formula	space group	system	theory	remark	result	measured
In2GaAlP4	R3m	on the lattice of In2GaAlAs4	HSE06 hybrid DFT	-	calculated E_g^dir 1.202 eV	-
Cu₂AuPS₄	I4̄2m, No. 121	-	DFT-LDA	doubtful: it includes the strain energy of another functional's geometry	formation energy -0.28 eV atom⁻¹	-
aluminum niobate (AlNbO₄)	Pnc2, No. 30	+0.8% [100] uniaxial strain	SevenNet-0 (machine-learned potential)	-	cell volume per atom 10.5 Å^3/atom	-
TaS	R-3m	-	SCAN+rVV10	-	N(E) within ~0.2 eV of E_F 0.831 states/eV per atom; mean magnitude of the group velocity on the Fermi surface 5.461 10⁵ m/s	-
intermetallic BaMn₂Sn₂	I4/mmm, No. 139	-	PET-OMat-S (machine-learned potential)	-	lowest Γ-point phonon frequency excluding acoustic modes (imaginary reported as negative) 22.27 cm-1	-
intermetallic CaMgLaGa	F4̄3m, No. 216	-	r2SCAN meta-GGA	-	cell volume per atom 27.8 Å^3/atom	-
LaAlSe2	P21/m	-	DFT-LDA	doubtful: it includes the strain energy of another functional's geometry	formation energy -1.35 eV atom⁻¹	-
intermetallic ZrTiMoLi	F4̄3m, No. 216	-	GGA-PBEsol	-	N(E) within ~0.2 eV of E_F 0.721 states/eV per atom; mean magnitude of the group velocity on the Fermi surface 3.828 10⁵ m/s; polycrystalline shear modulus in the Voigt-Reuss-Hill approximation 39.13 GPa; isotropic Young's modulus in the Voigt–Reuss–Hill (VRH) scheme 105.8 GPa; elastic stiffness c11 175.0 GPa; elastic stiffness c12 90.50 GPa	-
cadmium tin sulfide (Cd₂SnS₃)	P3̄m1, No. 164	at the lattice parameters of Pb₂SnS₃	mBJ	-	calculated E_gap 1.21 eV	-
Ba₂Sb₂O₂Te₃	C2/m, No. 12	-	MACE-MPA-0 (machine-learned potential)	-	polycrystalline shear modulus in the Voigt-Reuss-Hill approximation 17.79 GPa; isotropic Young's modulus in the Voigt–Reuss–Hill (VRH) scheme 44.75 GPa; max. Γ phonon freq. (computed cell) 572.2 cm-1; Poisson's ratio (Hill) 0.258; speed of sound (longitudinal, polycrystalline) 3.106 km s⁻¹; transverse acoustic velocity v_T in polycrystalline form 1.775 km s⁻¹	-
MgCd2ZnSO3	Pm	+1.6% uniaxial strain along [010], other dimensions held	HSE06 hybrid DFT	without LO-TO splitting	highest phonon wavenumber at q = 0 (without LO–TO splitting) 519 cm-1	-
ordered Cd₀.₂₅Zn₀.₇₅S	P4̄m2, No. 115	-	evGW0@r2SCAN	-	calculated E_gap 3.16 eV	Cd0.25Zn0.75S (alloy, P63mc): band gap 3.2 eV (film, optical absorption)